| formula | space group | system | observed | functional | remark | result |
|---|---|---|---|---|---|---|
| orthorhombic Al1 Ga1 Sb2 | Pmc2$_{1}$ | (010) face, 15.0 Å thick film | - | DFT-PBE | doubtful: it includes the strain energy of another functional's geometry | γ$_{surf}$ 0.49 J m⁻² |
| orthorhombic Pt1 Rb2 S2 | Immm | - | - | DFT-HSE06 | - | calculated bandgap energy 2.35 eV |
| hexagonal Mo1 S4 W1 | P-6m2 | - | - | rVV10 | - | cell volume per atom 18.6 Å^3/atom |
| rhombohedral Cl1 H1 Li2 | R-3m | (11-20) face, 8.3 Å thick film | - | PW91 | - | E$_{vac}$ − E$_{VBM}$ 5.32 eV |
| monoclinic C4 Hf2 Nb1 Ti1 | C2/m | (010) face, 4.8 Å thick film | - | DFT-PBEsol | - | γ$_{surf}$ 3.85 J m⁻² |
| rhombohedral As1 Au6 P1 S6 | R3 | - | - | PBE0@PBE | - | calculated bandgap energy 2.91 eV |
| orthorhombic Nb1 Si4 Ti1 | Amm2 | - | - | DFT-PBE | - | ΔE$_{f}$ -0.49 eV atom⁻¹ |
| Au3 Cu1 In2 | - | (110) thin film, approximately 8 Å thick, with Sn on the outermost In sites | - | DFT-PBEsol | - | average distance from each atom to its closest neighbor 2.768 Å; thickness excluding van der Waals radii 5.250 Å; shortest interatomic distance between a substituted site and the remainder of the film 2.734 Å |
| diamond (C) | - | - | volume = 5.67 Å³/atom (313 K, diffraction) | AM05 | - | cell volume per atom 5.6 Å^3/atom |
| In2AsSb | P3m1 | (11-20) surface, 8.9 Å film | - | DFT-r2SCAN | - | electron affinity (EA) 3.90 eV |
| monoclinic Ni2 Pd1 Pt1 Si4 | Pm | - | - | DFT-PBE | doubtful: it includes the strain energy of another functional's geometry | ΔE$_{f}$ -0.54 eV atom⁻¹ |
| orthorhombic Ta1 W1 | Cmmm | (010) face, 4.6 Å thick film | - | DFT-PBEsol | - | work function 4.80 eV |
| trigonal Al1 Ga4 In3 Se8 | P3m1 | mercury-for-gallium substitution (site 1 of 4), 8.33% Hg-doped | - | PBE+D3(BJ) | doubtful | net spin magnetic moment per cell 0.113 μB; max. atomic spin moment m$_{s}$ 0.009 μB |
| trigonal Mg3 S5 Se1 Zn3 | P3m1 | neutral zinc vacancy defect (site 2 of 3), 48-atom cell, chemical potentials of the pure elements | - | DFT-PBEsol | - | formation energy 4.28 eV |
| monoclinic Ir1 Si4 Ti3 | Pm | zinc-for-silicon substitution (site 1 of 4), sublattice concentration 1/16 | - | PET-OMat-S (machine-learned potential) | - | ΔE$_{sub}$ 0.69 eV |
| Bi5SbTe8Se | - | sheet | - | DFT-r2SCAN | doubtful | E$_{vac}$ − E$_{VBM}$ 5.55 eV |